HSE06, corrected for spin-orbit coupling run on URu2Si2 in I4/mmm finished: energy of formation = -1.08 eV/atom
B3LYP run on Heusler Mn2VAl finished: volume = 15.0 Å³/atom
PBE run on Ba2InSbSe5 in #36 finished: energy of formation = -1.20 eV/atom
r2SCAN+D4 run on HgIn2Se4 in #82 finished: energy of formation = -0.59 eV/atom
B3LYP run on BaV2O6·H2O in P212121, on the r2SCAN structure (remark: it relaxed far from the starting structure) finished: calculated least direct gap = 5.05 eV
SCAN run on chalcopyrite CdGeAs2 in I-42d finished: volume = 25.1 Å³/atom
BEEF-vdW run on paraelectric SbSI in Pnma finished: energy of formation = -0.33 eV/atom; vs observed: SbSI (phase not stated): formation enthalpy = -25.4 kcal/mol (vapour pressure measurement)
r2SCANh run on rock-salt SrTe in Fm-3m finished: energy of formation = -2.09 eV/atom
optB86b-vdW run on KOH in #14 finished: energy of formation = -1.44 eV/atom; vs observed: KOH (P21/m): formation enthalpy = -424.8 kJ/mol, or -1.468 eV/atom (298 K)
rVV10 run on Ba2GaSe4 in #14 finished: calculated band gap = 0.86 eV; vs observed: band gap = 1.63 eV (UV/vis/NIR diffuse reflectance)
PBEsol run on CeMoO4Cl in #7 finished: energy of formation = -2.50 eV/atom
LAK run on Ti3AlC2 in P63/mmc finished: elastic constant C33 = 325 GPa, elastic constant C44 = 133 GPa, elastic constant C66 = 151 GPa
r2SCANh run on YCrO4 in #141 finished: calculated band gap = 1.51 eV
G0W0 from r2SCAN run on rock-salt NaBr in Fm-3m, on the r2SCAN+rVV10 structure finished: calculated least direct gap = 7.30 eV; vs observed: band gap = 7.1 eV
LDA run on gamma-Ni31Si12 finished: energy of formation = -0.57 eV/atom; vs observed: formation enthalpy = -1850 kJ/mol
RPBE run on CeRu4Sb12 in #204 finished: lattice constant a = 9.439 Å; vs observed: a = 9.266 Å (X-ray diffraction)
HSE06+D3 run on double perovskite Cs2NaFeCl6 in #225 (remark: the highest polar mode's) finished: TO phonon at Γ = 264 cm⁻¹
r2SCAN+rVV10 run on Lu2O3 in #206 finished: cohesive energy = 7.46 eV per atom
vdW-DF2 run on V6O13 in C2/m finished: net moment = 0.21 μB/atom
r2SCAN0 run on LaAu2Ge2 in #139 finished: volume = 20.7 Å³/atom
HSE06 run on cubic CoSe2 in Pa-3 finished: spin moment of Co = 1.17 μB
revPBE run on FeOCl in #59 (remark: it relaxed far from the starting structure; in its own antiferromagnetic order) finished: net moment = 0.00 μB/atom
LAK run on SiB6 in #221 (remark: from a calculation that gave no moduli) finished: elastic constant C11 = 413 GPa, elastic constant C12 = 14.8 GPa, elastic constant C13 = 14.8 GPa, elastic constant C33 = 413 GPa, elastic constant C44 = -19.6 GPa, elastic constant C66 = -19.6 GPa
BEEF-vdW run on HgSb4S8 in #15 finished: energy of formation = -0.23 eV/atom
r2SCAN+rVV10 run on vacancy-ordered double perovskite Cs2SnBr6 in #225 finished: energy of formation = -1.46 eV/atom
rev-vdW-DF2 run on ilmenite NiTiO3 in #148 (remark: without LO-TO splitting) finished: top optical phonon = 654 cm-1; vs observed: highest zone-centre phonon = 705 cm⁻¹ (powder, Raman spectroscopy)
QSGW with the vertex run on HgIn2S4 in #227, r2SCAN-optimized structure finished: calculated least direct gap = 1.86 eV; vs observed: smallest direct gap = 1.75 eV (optical reflection)
HISS run on Pb3BiV3O12 in #9, r2SCAN-optimized structure finished: calculated band gap = 4.16 eV
r2SCANh run on NdFeO3 in Pnma (remark: 4f levels left out) finished: calculated least direct gap = 3.08 eV; vs observed: optical gap = 2.06 eV (orthorhombic)
optB88-vdW run on V2C in Pbcn finished: longitudinal speed of sound = 8.32 km/s, transverse speed of sound = 4.48 km/s, Debye temperature = 670 K; vs observed: VC0.5 (alloy, orthorhombic, Pbcn): Debye temperature = 490 K (calorimetric)
optB86b-vdW run on Magnéli phase V5O9 in P-1 finished: lattice constant a = 5.464 Å, lattice constant b = 7.009 Å, lattice constant c = 8.353 Å, cell angle α = 69.20 degrees, cell angle β = 75.22 degrees, cell angle γ = 70.88 degrees; vs observed: a = 5.467, b = 7.007 Å (X-ray diffraction, on the paper's own axes)
r2SCANh run on HfB2O5 in #14 finished: isotropic shear modulus = 151 GPa, isotropic Young's modulus = 376 GPa, isotropic Poisson's ratio = 0.245, elastic constant C11 = 430 GPa, elastic constant C12 = 150 GPa, elastic constant C13 = 113 GPa